First-principles data

zinc silicon nitride (space group R3m) | PBE+D3(BJ) | CBM effective mass: 0.23 m_e
fluorite-type LaH2 (space group Fm-3m), at 5 GPa | r²SCAN | intrinsic resistivity at 300 K: 18.4 micro-ohm cm [expt.: LaH2 (Fm-3m) at ambient pressure: resistivity = 30 μΩ cm (295 K)]
HfZr2NbN4 (space group I-4m2) | GGA-PBEsol | formation energy from the elements: -1.73 eV atom⁻¹
Sc3PbSe4 (space group Pm-3m) | GGA-PBEsol | V/N: 22.0 Å³/atom
aluminum niobate (space group C2/c) | GGA-PBEsol (remark: without LO-TO splitting) | highest-frequency Γ mode without LO–TO splitting: 780 cm^-1
hcp Hf (space group P63/mmc), +2.25% shear strain between [1-100] and [11-20] | r²SCAN | lowest optical phonon frequency at Γ (imaginary shown as negative): 86.94 cm^-1
ordered Ga0.5Al0.5P (space group P-4m2), +2.4% (110) biaxial strain | GGA-PBEsol | CBM effective mass: 0.34 m_e
Ti2MoCN2 (space group I4mm) | PET-OMat-S (machine-learned potential) | bulk modulus B: 274 GPa